| compound | symmetry | case | theory | remark | result | experimental value |
|---|---|---|---|---|---|---|
| Ag2TaNbO6 | R-3 | - | GGA-PBE | - | average volume per atom 12.4 A^3/atom | - |
| ordered Sc₀.₈In₀.₂N | Immm, No. 71 | -1.2% [001] uniaxial strain | LDA | - | average volume per atom 11.1 A^3/atom | - |
| spinel Lu₂CdSe₄ | - | - | BLYP | - | calculated VBM–CBM gap 0.64 eV | - |
| CrFeNi₂ | Pmmm, No. 47 | ε_biax = +1.6% in the (001) plane | SevenNet-l3i5 (machine-learned potential) | - | average volume per atom 11.2 A^3/atom | - |
| Ca₂Ni₆P₅ | I4/mmm, No. 139 | +1.5% [001] uniaxial strain | GGA-PBEsol | - | electronic density of states near the Fermi level (within about 0.4 eV) 0.561 states/eV per atom; energy difference ΔE with respect to the unstrained lattice 1.768 meV/atom; applied uniaxial stress (σ > 0 for tension) 2.792 GPa | - |
| InBAl4N6 | P3m1 | - | LDA | doubtful: it includes the strain energy of another functional's geometry | formation energy per atom -1.22 eV per atom | - |
| CdMnTe₂ | Cm, No. 8 | +3.6% [010] uniaxial strain | LDA | - | highest spin moment of any atom 4.035 Bohr magnetons | - |
| BaPbSn2O6 | P4/mmm | +1% uniaxial strain along [001], other dimensions held | r²SCAN | - | energy difference ΔE with respect to the unstrained lattice 1.050 meV/atom; applied uniaxial stress (σ > 0 for tension) 2.862 GPa | - |
| FeCo₂NiB₄ | Pm, No. 6 | under an applied pressure of 8 GPa | PET-OMat-S (machine-learned potential) | - | average volume per atom 7.6 A^3/atom | - |
| alpha-quartz SiO2 | P3121 | - | GGA-PBE | without LO-TO splitting | highest phonon wavenumber at q = 0 (without LO–TO splitting) 1128 cm^-1 | highest zone-centre phonon = 1157 cm⁻¹ (1.5 K, infrared reflectivity fit) |
| Rb4ZnPAs | R3m | - | revPBE+D3(BJ) | - | average volume per atom 39.8 A^3/atom | - |
| Ti₂Sn | P6₃/mmc, No. 194 | under an applied pressure of 5 GPa | GGA-PBEsol | doubtful | electronic density of states near the Fermi level (within about 0.2 eV) 0.511 states/eV per atom | - |
| AuAlO2 | R-3m | at 1.5 GPa | GGA-PBE | - | ΔV/V_0 -1.078 % | - |
| K₃Cl₂Br | P6̄m2, No. 187 | P6̄m2-ordered, unlike-pair fraction 19% | MACE-MPA-0+D3(BJ) (machine-learned potential) | - | total energy minus that of the P6̄m2 configuration in which 38% of pairs are unlike 0.525 meV/atom | - |
| Ti₂NbN₃ | C2/m, No. 12 | ε_biax = -1% in the (001) plane | MACE-MPA-0 (machine-learned potential) | - | average volume per atom 9.9 A^3/atom | - |
| MnP-type NiSi | Pnma, No. 62 | +1.6% biaxial strain parallel to (001), zero out-of-plane strain | GGA-PBEsol | - | average nearest-neighbour interatomic distance 2.285 angstrom; minimum distance from Si to its nearest neighbors 2.285 angstrom; largest Si–ligand distance in the first coordination shell 2.717 angstrom | - |
| K3Cd2Cl7 | I4/mmm | - | PET-OMat-S (machine-learned potential) | - | C44 6.48 GPa; ν_H 0.325; polycrystalline P-wave velocity 3.613 km s⁻¹; v_t (polycrystal) 1.839 km s⁻¹; elastic-constant Debye temperature T_D 197.0 K | - |
| MnB₂ | P6/mmm, No. 191 | -3.6% biaxial strain parallel to (112̄0), zero out-of-plane strain | GGA-PBE | not the ground state | net magnetic moment μ 0.55 μB/atom | unstrained MnB2 (AlB2 type, P6/mmm): saturation moment per atom = 0.0833 μB (bulk magnetic measurements) |
| LaAlTa₂O₈ | C2, No. 5 | +2% biaxial strain parallel to (100), zero out-of-plane strain | r²SCAN | doubtful | hole effective mass m_h* harmonically averaged over directions 2.932 mₑ | - |
| Li₄NbNi₃O₈ | R3̄m, No. 166 | - | PBE+U | - | lattice constant a 5.956 angstrom; lattice constant c 14.64 angstrom | - |
| ordered GeS₀.₅Se₀.₅ | Pmn2₁, No. 31 | - | rev-vdW-DF2 | - | electron effective mass 0.29 mₑ | - |
| SnSSe | C2/m, No. 12 | uniaxial [010] strain of +1%, laterally clamped | r2SCAN+rVV10 | doubtful | hole effective mass m_h* harmonically averaged over directions 0.749 mₑ | - |
| PbSiCSn | Pmm2, No. 25 | - | GGA-PBEsol | - | average volume per atom 22.2 A^3/atom | - |
| GaB₂As₃ | Imm2, No. 44 | +1% biaxial strain parallel to (001), zero out-of-plane strain | HSE06@PBE | - | calculated E_g^dir 1.548 eV | - |
| In8Te3Se2S3 | P4mm | - | SevenNet-0 (machine-learned potential) | - | formation energy per atom -0.18 eV per atom | - |
| WSi₂C₃ | P3m1, No. 156 | - | SevenNet-l3i5 (machine-learned potential) | - | average volume per atom 11.2 A^3/atom | - |
| W₂TiRuO₈ | Pm, No. 6 | +1.5% biaxial strain parallel to (001), zero out-of-plane strain | GGA-PBE | - | electronic density of states near the Fermi level (within about 0.4 eV) 0.441 states/eV per atom; energy difference ΔE with respect to the unstrained lattice 7.154 meV/atom; average of the two in-plane principal stresses (tension taken as positive) 6.516 GPa | - |
| GeGa₂Te₄ | R3̄m, No. 166 | -1.5% [0001] uniaxial strain | GGA-PBE | - | electronic density of states near the Fermi level (within about 0.2 eV) 0.415 states/eV per atom | - |
| WMo₂Te₆ | P3m1, No. 156 | - | rev-vdW-DF2 | - | calculated VBM–CBM gap 0.77 eV | - |
| Sn3C5 | P-43m | - | r²SCAN | - | formation energy per atom 1.15 eV per atom | - |
| Au3Mg | Pm-3m | - | PET-OMat-S (machine-learned potential) | - | formation energy per atom -0.41 eV per atom | - |
| Cs3BrI2 | C2/m | +3% biaxial strain in the (010) plane | HSE06@PBE | - | calculated VBM–CBM gap 4.72 eV | - |